Computed values

crystal; symmetry; system; experiment; functional; remark; result
HfCoGe2; P4/nmm; -; -; PET-OMat-S (machine-learned potential); without LO-TO splitting; highest zone-center phonon frequency 291 cm⁻¹
ScGa2AlN4; Amm2, #38; -0.75% uniaxial strain along [100]; -; DD-RSH-CAM; -; computed smallest direct gap 4.195 eV
Au2InSn3; P-4m2, #115; -; -; PBEsol; -; volume 24 Å³ per atom
EuPdGe3; I4mm; -; -; N12; -; formation energy -0.6 eV per atom
BaZnOTe; P63mc, #186; -; -; GW (G0W0@r²SCAN); -; computed band gap 3.3 eV
NaLi3Be2Te3S; Cm; -; -; r2SCAN; doubtful; hole mass (harmonic mean over directions) 0.575 m_e
C15 NbCr2; Fd-3m; -1.2% uniaxial strain along [110]; unstrained NbCr2 (Fd-3m): volume = 14.13 Å³/atom (diffraction); HSE06; -; volume 13 Å³ per atom
LaHgAsO; P4/nmm, #129; -; -; SevenNet-0 (machine-learned potential); -; volume 22 Å³ per atom
TiRhAl2; P-6m2, #187; on the lattice of TiAgAl2; -; LAK; -; "density of states within about 0.2 eV of the Fermi level 0.817 states/eV per atom; mean Fermi velocity 3.027 10⁵ m/s"
HfPtGa; P-6m2, #187; -; -; r²SCAN+SOC; -; density of states within about 0.4 eV of the Fermi level 0.608 states/eV per atom
Cs2Ga2SeTe3; C2, #5; -; -; HSE06; -; volume 39 Å³ per atom
In2Te5; I4/m; -4.5% biaxial strain in the (001) plane, other dimensions held; -; r2SCAN; -; static dielectric constant 23
FrAgHgS2; I-4m2; -; -; PBEsol; -; lowest optical phonon at the zone centre (negative if imaginary) 23.00 cm⁻¹
calcium oxide (CaO); P63/mmc, #194; +1.5% biaxial strain in the (0001) plane; unstrained CaO (Fm-3m): volume = 13.94 Å³/atom (298 K, diffraction); PET-MAD-S 1.6 (machine-learned potential); -; volume 14 Å³ per atom
CaAlLaGa; F-43m; -; -; r2SCAN; -; "electron-phonon coupling constant λ 0.670; electrons' mean free path at 300 K 3.819 nm"
RbScTeSe; P1; -; -; PBEsol; -; volume 30 Å³ per atom
Ti3RhCo2; P4/mmm, #123; -; -; PBEsol+SOC; doubtful; largest spin moment on one atom 0.397 μB
Pb3Hf2O7; I4/mmm, #139; -; -; PBEsol; -; computed band gap 2.0 eV
LiTe2S; Cm, #8; -; -; HSE06; -; formation energy -0.3 eV per atom
Zr4PtNi; P4/mmm, #123; -; -; PBEsol; -; "density of states within about 0.4 eV of the Fermi level 0.778 states/eV per atom; highest zone-centre vibration of the computed cell 231.2 cm⁻¹"
Ag2HgGeSSe3; Cm, #8; +1% biaxial strain in the (001) plane, other dimensions held; -; PBEsol; -; "energy relative to the unstrained cell 1.784 meV/atom; mean in-plane stress, positive in tension 1.116 GPa"
V4RhAu3; I4/mmm, #139; -; -; SevenNet-0 (machine-learned potential); -; formation energy 0.0 eV per atom
InAl2SbAs2; P3m1, #156; -; -; PBEsol; doubtful: the gap is so narrow that the bands may be inverted; mean electron effective mass 0.05 electron masses
LaSc2Ga3; P4/mmm, #123; +1.6% biaxial strain in the (001) plane; -; HSE06; -; "density of states within about 0.2 eV of the Fermi level 0.380 states/eV per atom; energy relative to the unstrained cell 3.964 meV/atom; mean in-plane stress, positive in tension 1.688 GPa"